First-principles data

Q: What does r2SCAN meta-GGA give for Hf3NiCu2Al3 (P-62m, No. 189)?
A: The volume is 15.8 Å³/atom.

Task: estimate the r2SCAN meta-GGA result for KCa2Ta3O10 (Amm2, No. 38).
Answer: volume 14.3 Å³/atom

Q: What does r2SCAN meta-GGA give for Mn2O(CN2) (C2, No. 5)?
A: The volume is 11.2 Å³/atom.

Task: estimate the r2SCAN meta-GGA result for LuAu (Cmcm, No. 63).
Answer: volume 22.2 Å³/atom
In the lab, LuAu (Pm-3m) shows a volume of 21.35 Å³/atom (diffraction).

Q: What does DFT (PBE) give for Hf(TeO3)2 (P2_1/c, No. 14)?
A: The volume is 21.6 Å³/atom.

Q: What does DFT (PBE) give for CsCaSb (P4/nmm, No. 129)?
A: The volume is 44.2 Å³/atom.

Q: What does r2SCAN0 give for rock-salt NaCl (Fm-3m)?
A: The volume is 21.9 Å³/atom.
Experiment gives NaCl (Fm-3m) a volume of 22.19 Å³/atom (diffraction).

Q: What does r2SCAN meta-GGA give for Cs2LiCuCl4 (C2, No. 5)?
A: The volume is 29.6 Å³/atom.

Q: What does DFT (PBE) give for TiPdSb (F-43m, No. 216)?
A: The volume is 20.3 Å³/atom.

Q: What does r2SCAN+rVV10 give for CsBi(SO4)2 (P321, No. 150)?
A: The volume is 16.7 Å³/atom.

Task: estimate the r2SCAN meta-GGA result for NaY2CuS4 (R3m, No. 160).
Answer: volume 21.4 Å³/atom

Task: estimate the DFT (PBE) result for PbF4 (I4/mmm, No. 139).
Answer: volume 17.1 Å³/atom
In experiments on it, the volume is 14.48 Å³/atom (diffraction).